Simulation summary

AgC2N3 in Pnma / PET-MAD-S 1.6 (machine-learned potential) / volume 14.6 Å³ per atom; vs measured: volume 14.53 Å³/atom (diffraction)
SrPdAl3 in I4mm / PBEsol / volume 20.5 Å³ per atom
Si2CGe in Pmc2_1, -0.5% (100) biaxial strain / AM05 / volume 15.0 Å³ per atom
NaHS in P4/nmm / BEEF-vdW (remark: doubtful: it relaxed to a cell whose proportions differ from the given one's by over 8%) / volume 22.3 Å³ per atom
Ta3W2Mo3 in Pmmm, -1% biaxial strain in the (001) plane / PBEsol / volume 16.0 Å³ per atom
C4H4As8 in P2_1/c, external pressure of 4 GPa / rVV10 / volume 15.6 Å³ per atom
Ti3Cu2AgS8 in R-3m / HSE06 / volume 18.5 Å³ per atom
GeSe2 in I-42d, -1.5% biaxial strain in the (110) plane / r2SCAN / volume 27.8 Å³ per atom
LiHg2GaSe4 in I-4 / HSE06 / volume 26.2 Å³ per atom
MnFe2Ga in P4/mmm / r2SCAN (remark: doubtful) / volume 12.6 Å³ per atom
Cd2Zn5Te7 in R3m / r2SCAN / volume 30.4 Å³ per atom
La4BiAs2Te in P2/m / TM / volume 31.6 Å³ per atom